Cu2O (space group Pn-3m), -1.5% uniaxial strain along [111] / PET-MAD-S 1.6 (machine-learned potential) (remark: without LO-TO splitting) / highest-frequency Γ mode without LO–TO splitting: 663 1/cm [observed: unstrained Cu2O (cuprite, Pn-3m): highest zone-centre phonon = 605 cm⁻¹ (single crystal, infrared reflectance with Kramers-Kronig transformation)]
2H-NbSe2 (space group P63/mmc), +0.5% biaxial strain in the (0001) plane / r2SCAN+D3(BJ) / mean density of states in a window of roughly ±0.2 eV centred on E_F: 0.892 states/eV per atom / strain energy: 0.618 meV per atom / mean biaxial stress (tension positive): 0.992 GPa
MoRhCo2 (space group P3m1) / DFT (PBEsol) / unit-cell edge length a: 2.652 Å / unit-cell edge length c: 8.227 Å / D_calc: 10.49 g/cm^3 / average nearest-neighbor distance ⟨d_NN⟩: 2.501 Å
NiSi3P4 (space group I-42m), under 4 GPa pressure / DFT (PBE) / unit-cell edge length a: 5.144 Å / unit-cell edge length c: 10.32 Å / D_calc: 3.247 g/cm^3 / average nearest-neighbor distance ⟨d_NN⟩: 2.188 Å / minimum distance from Ni to its nearest neighbors: 2.145 Å / d_max from Ni to its first coordination shell: 2.145 Å [observed: NiSi3P4 (I-42m) at ambient pressure: a = 5.16, c = 10.35 Å (diffraction)]
NaAgAl2S4 (space group C2/m), under 1 GPa pressure / DFT (PBE) / computed energy band gap: 1.99 eV
S (space group P3221), +3% uniaxial strain along [1-100] / PBE+D3(BJ) / unit-cell edge length c: 4.420 Å / D_calc: 2.245 g/cm^3 / average nearest-neighbor distance ⟨d_NN⟩: 2.083 Å / minimum distance from S to its nearest neighbors: 2.083 Å / d_max from S to its first coordination shell: 2.085 Å / average transverse strain: -0.781 % [observed: unstrained S (S7): density = 2.09 g/cm³]
LaBiAl2O6 (space group Fm-3m), in the LaYAl2O6 lattice / DFT (PBEsol) / bulk modulus: 234 GPa
In2NSb (space group P3m1) / WC / average volume per atom: 22.4 A^3/atom
TaSiC2 (space group P63mc), uniaxial [1-100] strain of +1.5% / DFT (PBE) / mean density of states in a window of roughly ±0.2 eV centred on E_F: 0.362 states/eV per atom / strain energy: 2.764 meV per atom / σ (uniaxial, tension positive): 4.817 GPa
NiAs-type CuSn (space group P63/mmc) / DFT (PBEsol) / lowest optical phonon frequency at Γ (imaginary shown as negative): 115.0 1/cm
NiRu (space group R-3m) / DFT (PBEsol) / unit-cell edge length a: 2.606 Å / unit-cell edge length c: 24.68 Å / D_calc: 10.97 g/cm^3 / average nearest-neighbor distance ⟨d_NN⟩: 2.514 Å / minimum distance from Ru to its nearest neighbors: 2.562 Å / d_max from Ru to its first coordination shell: 2.606 Å
Mn3Ni3Cd2C2 (space group P4mm) / DFT (PBE) / total magnetic moment per atom: 0.63 μB per atom
Ge7Se6Te (space group C2/m), under 4.5 GPa pressure / MACE-MPA-0 (machine-learned potential) / average volume per atom: 21.8 A^3/atom
W (space group Im-3m), -3% biaxial strain in the (001) plane / EAM (force field) / average volume per atom: 15.3 A^3/atom [observed: unstrained W (Im-3m): volume = 15.85 Å³/atom (298 K, diffraction)]
Sc3In2AlN6 (space group C2/m), +1.5% (001) biaxial strain / DFT (PBE) / directionally averaged hole effective mass (harmonic mean): 0.622 mₑ / strain energy: 6.140 meV per atom / mean biaxial stress (tension positive): 5.791 GPa
MgV4Ge11 (space group P4mm) / DFT (PBE) / maximum spin magnetic moment on a single atom: 2.070 μB